DFT (PBEsol) run on Cu6P3As (space group R-3m) finished: mean atomic volume = 16 Å³ per atom
DFT (r2SCAN) run on TaNb3C2N2 (space group I4/mmm), -0.5% equibiaxial strain in (001) finished: mean atomic volume = 11 Å³ per atom
PET-MAD-S 1.6 (machine-learned potential) run on Hg5ZnP2BiAs (space group Amm2) finished: mean atomic volume = 27 Å³ per atom
rev-vdW-DF2 run on Ga2Se2Te (space group R3m) finished: mean atomic volume = 24 Å³ per atom; vs measured: Ga2Se2Te (I41md): volume = 28.26 Å³/atom (diffraction)
PET-OMAD-S (machine-learned potential) run on K2CuLaCl6 (space group Fm-3m), at 6 GPa finished: mean atomic volume = 24 Å³ per atom
DFT-LDA run on La2GeI2 (space group R-3m) finished: mean atomic volume = 35 Å³ per atom; vs measured: volume = 37.51 Å³/atom (diffraction)
PET-MAD-S 1.6+D3(BJ) (machine-learned potential) run on wurtzite AlSb (space group P63mc) finished: mean atomic volume = 29 Å³ per atom; vs measured: AlSb (F-43m): volume = 28.86 Å³/atom (diffraction)
rev-vdW-DF2 run on HfZrTa2Se8 (space group P2/m), +1.5% equibiaxial strain in (001) finished: mean atomic volume = 24 Å³ per atom
SCAN run on CoFe (space group Pm-3m) finished: mean atomic volume = 11 Å³ per atom; vs measured: volume = 11.66 Å³/atom (diffraction)
DFT (PBEsol) run on TiNbO4 (space group Cmmm), ε_[100] = -2.25%, uniaxial finished: mean atomic volume = 11 Å³ per atom
DFT (PBEsol) run on Zn6WTeN8 (space group Pm) finished: mean atomic volume = 12 Å³ per atom
DFT (PBEsol) run on LiPd (space group P-6m2) finished: mean atomic volume = 14 Å³ per atom; vs measured: volume = 13.85 Å³/atom (diffraction)